First-principles data

| Compound | Symmetry | Case | experiment | Method | Remark | Result |
|---|---|---|---|---|---|---|
| KYS2 | R-3m | -1.5% biaxial strain in the (0001) plane | KYS2 (R-3m): band gap 4.01 eV (doped, band edge in photoluminescence excitation) | HSE06@PBE | - | calculated band-gap energy 3.34 eV |
| BaAgTeF | P4/nmm | - | - | DFT-r2SCAN | doubtful: it includes the strain energy of another functional's geometry | formation energy -2.16 eV atom⁻¹ |
| Fe2CoNi | Cm | at 2.5 GPa | - | DFT-PBE | - | mean atomic volume 11.2 Å³ per atom |
| Zn2SSe | P21/m | - | - | DFT-PBE | - | formation energy -0.50 eV atom⁻¹ |
| dimolybdenum nitride (Mo2N) | R-3m | +3.38% shear strain between [0001] and [1-100] | - | PET-OMAD-S (machine-learned potential) | - | total energy per atom referenced to zero strain 7.872 meV atom⁻¹; τ_shear 6.157 GPa |
| TiBiSc2O6 | R32 | at 6 GPa | - | DFT-r2SCAN | doubtful | average DOS within approximately ±0.2 eV of the Fermi level 0.164 states/eV per atom; spin polarization P close to the Fermi level 93.51 % |
| Pb4SnSe5 | I4/mmm | - | - | DFT-PBE | - | mean atomic volume 29.5 Å³ per atom |
| HfW | Pm-3m | +1.6% biaxial strain in the (110) plane | - | DFT-PBEsol | without LO-TO splitting | ω_max(Γ) 161 cm-1 |
| Sn2P | I41/amd | +1.5% biaxial strain in the (001) plane | - | DFT-PBEsol | - | average DOS within approximately ±0.2 eV of the Fermi level 0.390 states/eV per atom; total energy per atom referenced to zero strain 3.622 meV atom⁻¹; average in-plane stress (tensile positive) 1.808 GPa |
| ZrSSe | C2/m | +0.75% uniaxial strain along [010] | ZrSSe (P-3m1): band gap 1.46 eV (single crystal, n-type, approximate) | PBE+D3(BJ) | - | calculated band-gap energy 0.38 eV |
| Ti2IrPtSi4 | Pm | - | - | r2SCAN+D3(BJ)-ATM | - | calculated band-gap energy 0.00 eV |
| InGa3O6 | Cm | - | - | vdW-DF2 | - | mean atomic volume 12.7 Å³ per atom |
| LiNbS3 | R3c | at 16 GPa | - | DFT-PBEsol | doubtful | average DOS within approximately ±0.2 eV of the Fermi level 0.070 states/eV per atom |
| ScGa2Al2N5 | R3m | - | - | SevenNet-l3i5 (machine-learned potential) | - | formation energy -1.06 eV atom⁻¹ |
| PtNi3 | C2/m | spins ferromagnetic | Ni0.75Pt0.25 (alloy): saturation moment per atom 0.44 μB | AM05 | - | magnetic moment 0.56 μB per atom |
| SnC3 | P-4m2 | -1.6% uniaxial strain along [001] | - | DFT-PBE | - | mean atomic volume 10.3 Å³ per atom |
| SnHf2SiO8 | Pmmm | - | - | mBJ | - | calculated band-gap energy 3.82 eV |
| TiSiO4 | Cmmm | - | - | DFT-PBE | - | mean atomic volume 9.4 Å³ per atom |
| Ru2RhNiAl4 | R-3m | - | - | PET-OMat-S (machine-learned potential) | - | C44 104.3 GPa |
| molybdenum disulphide (MoS2) | - | 2D sheet | - | DFT-PBE | - | VBM depth below vacuum 5.95 eV |
| Ge2Si5C5 | Cm | - | - | GFN1-xTB (tight binding) | - | calculated band-gap energy 0.00 eV |
| TiNb2N3 | P-3m1 | on the lattice of HfNb2N3 | - | DFT-PBEsol | - | average DOS within approximately ±0.2 eV of the Fermi level 0.483 states/eV per atom |
| anatase TiO2 | I41/amd | - | band gap 3.2 eV (anatase, bulk) | PBE+U | - | calculated band-gap energy 2.49 eV |
| niobium(V) oxide (Nb2O5) | Cmmm | +0.8% uniaxial strain along [100] | - | DFT-PBEsol | - | total energy per atom referenced to zero strain 0.585 meV atom⁻¹; stress along the uniaxial loading direction (positive for tension) 1.889 GPa |
| scandium aluminate (ScAlO3) | R3c | - | - | DFT-HSE06 | - | calculated band-gap energy 6.61 eV |
| KScHf2O6 | Amm2 | - | - | LAK | - | harmonic average of the effective mass of holes over crystal directions 1.798 m0 |
| SrPbSbI | Pmm2 | on the lattice of SrPbAsI | - | rev-vdW-DF2 | - | calculated band-gap energy 0.26 eV |
| MgCd2 | C2/m | +2% biaxial strain in the (001) plane, other dimensions held | - | DFT-PBE | - | average DOS within approximately ±0.2 eV of the Fermi level 0.300 states/eV per atom |
| ScBiSe2Te | R3m | - | - | DFT-PBE | doubtful | effective mass of electrons 0.63 m0 |
| HfTiO4 | P4/nbm | -2.4% biaxial strain in the (001) plane | - | SevenNet-0 (machine-learned potential) | - | total energy per atom referenced to zero strain 16.19 meV atom⁻¹; average in-plane stress (tensile positive) -10.41 GPa |
| MgCd2Zn3O6 | P3m1 | - | - | MACE-MPA-0 (machine-learned potential) | - | Voigt–Reuss–Hill shear modulus 28.81 GPa; E_Hill 79.26 GPa; C11 143.9 GPa; C12 83.04 GPa; C13 82.88 GPa; C33 174.2 GPa |
| lithium metagermanate (Li2GeO3) | Cmc21 | +0.5% biaxial strain in the (010) plane | - | PET-OMat-S+D3(BJ) (machine-learned potential) | without LO-TO splitting | ω_max(Γ) 772 cm-1 |